First-principles data

We ran PET-OMat-S (machine-learned potential) on Sn₂Ge₅C (space group P3m1) and found that its bulk modulus is 54 GPa.

When Cs2Ni3P2I2 (space group Fmm2) (+1% biaxial strain in the (100) plane) is calculated with GGA-PBEsol, the energy relative to the unstrained cell is 0.370 meV/atom and the mean in-plane stress, positive in tension is 0.250 GPa.

We ran GGA-PBEsol on TaGe (space group F-43m) and found that its volume is 24.1 Å³/atom.

When AlN (F-43m) is measured, the highest zone-centre phonon is 646 cm⁻¹ (film, infrared spectroscopic ellipsometry). We ran PBE+D2 on 2H-AlN (remark: without LO-TO splitting) and found that its highest zone-center phonon frequency is 722 cm-1.

When ordered Si₀.₅Ge₀.₅ (space group P-6m2) (-0.5% biaxial strain in the (10-10) plane) is calculated with GW (G0W0 from PBE), the theoretical smallest direct gap is 0.928 eV.

We ran PW91+SOC on a two-dimensional crystal of GaS and found that its theoretical band gap is 2.21 eV.

We ran PET-OMat-S (machine-learned potential) on InY2AlN4 (space group P-4m2) and found that its formation energy is -0.99 eV/atom.

We ran HSE06@PBE on ZnCdGaAl₃O₈ (space group R3m) (-1.5% biaxial strain in the (0001) plane) and found that its theoretical band gap is 4.61 eV.

Experiment gives TiFeO3 (ilmenite, R-3) a density of 4.788 g/cm³. When orthorhombic perovskite TiFeO₃ is calculated with GGA-PBEsol (remark: not the ground state), the lattice constant a is 5.199 Å, the lattice constant b is 7.403 Å, the lattice constant c is 5.099 Å, the density is 5.135 g/cm³, the mean distance to the nearest neighbour is 1.967 Å and the shortest distance from O to its first shell of neighbours is 1.951 Å.

When Cu₂InAlO₄ (space group P-3m1) is calculated with r2SCAN meta-GGA, the elastic constant C33 is 465.6 GPa and the elastic constant C44 is 27.48 GPa.

When unstrained Rb2GeSe3 (C2/m) is measured, the volume is 33.99 Å³/atom (diffraction). When Rb₂GeSe₃ (space group C2/m) (-1.6% uniaxial strain along [001]) is calculated with GGA-PBEsol, the volume is 33.3 Å³/atom.

When Si₃CGe₂ (space group Imm2) (-2% uniaxial strain along [010]) is calculated with GGA-PBE, the volume is 17.2 Å³/atom.

Experiment gives PbBi4Te7 (P-3m1) an electron mass of 0.29 m_e (effective carrier mass, strongly degenerate n-type, plasma edge reflectivity). We ran PBE+D3(BJ) on kochkarite (PbBi4Te7) (space group P-3m1) (+0.75% biaxial strain in the (0001) plane) (remark: doubtful: the gap is so narrow that the bands may be inverted) and found that its mean electron effective mass is 0.11 m_e.

We ran GGA-PBE on LaLuAl₂O₆ (space group I-42m) (+1.2% uniaxial strain along [001]) and found that its volume is 10.6 Å³/atom.

We ran PET-OMAD-S (machine-learned potential) on BCT-ZnO and found that its energy relative to the wurtzite structure is 31.57 meV/atom.

We ran MACE-MPA-0 (machine-learned potential) on NiAg₂ (space group Immm) and found that its lowest optical phonon at the zone centre (negative if imaginary) is 100.9 cm⁻¹.

When PdMnSbBi (space group P3m1) is calculated with GGA-PBEsol, the lattice constant a is 4.179 Å, the lattice constant c is 5.542 Å, the density is 9.747 g/cm³, the mean distance to the nearest neighbour is 2.730 Å, the shortest distance from Pd to its first shell of neighbours is 2.683 Å and the longest distance from Pd to its first shell of neighbours is 2.859 Å.

When CaAg₂ZrTe₄ (space group Cmm2) is calculated with SevenNet-l3i5 (machine-learned potential) (remark: without LO-TO splitting), the highest zone-center phonon frequency is 177 cm-1.

We ran GGA-PBE on In₄Ga₃BN₈ (space group Pm) and found that its mean electron effective mass is 0.08 m_e.

Experimentally, AuSn (P63/mmc) has a formation enthalpy of -31 kJ/mol (nickel arsenide structure). We ran GGA-PBE on NiAs-type AuSn and found that its formation energy is -0.15 eV/atom.

We ran GGA-PBEsol on In₂Al₅P₇ (space group R3m) (on the lattice of In2Ga5P7) and found that its mean electron effective mass is 0.35 m_e.

We ran GGA-PBEsol on a two-dimensional crystal of Ga₃P₂N and found that its lattice constant a is 6.299 Å, its mean distance to the nearest neighbour is 1.974 Å and its height between the outermost atoms is 0.000 Å.

We ran r2SCAN meta-GGA on Sn3Pb3Si2 (space group P3m1) and found that its theoretical band gap is 0.00 eV.

When NbW₃Se₈ (space group Pm) is calculated with r2SCAN meta-GGA (remark: doubtful: it includes the strain energy of another functional's geometry), the formation energy is -0.58 eV/atom.

When ZrO2 (Fm-3m) is measured, the volume is 11.34 Å³/atom (diffraction). When cubic ZrO₂ (space group Fm-3m) is calculated with GGA-PBE, the volume is 11.2 Å³/atom.

We ran MACE-MPA-0 (machine-learned potential) on KScO2 (space group R-3m) (-1.6% biaxial strain in the (0001) plane) and found that its volume is 13.8 Å³/atom.

When BiPSe₄ (space group Cmcm) is calculated with PBE+D3, the volume is 29.6 Å³/atom.

When Zr3Sn3N8 (space group R-3m) is calculated with SevenNet-0 (machine-learned potential), the volume is 13.6 Å³/atom.

As measured, unstrained TiO2 (anatase, I41/amd) has an electron mass of 1 m_e (smallest effective mass, slightly oxygen-deficient). When rutile TiO₂ (space group P4₂/mnm) (-1.2% biaxial strain in the (110) plane) is calculated with GFN1-xTB (tight binding), the mean electron effective mass is 1.12 m_e.

When YPdSb (space group F-43m) (on the lattice of YNiSb) is calculated with SevenNet-l3i5+D3(BJ) (machine-learned potential), the bulk modulus is 133 GPa.

We ran PBEsol0 on CaCd₂As₂ (space group P-3m1) and found that its theoretical smallest direct gap is 1.560 eV.

When In5Al2Sb7 (space group R3m) is calculated with GGA-PBEsol, the density is 5.306 g/cm³, the mean distance to the nearest neighbour is 2.759 Å, the lattice constant a is 4.540 Å, the lattice constant c is 77.85 Å and the mean distance from the Al site to its 4 nearest neighbours is 2.724 Å.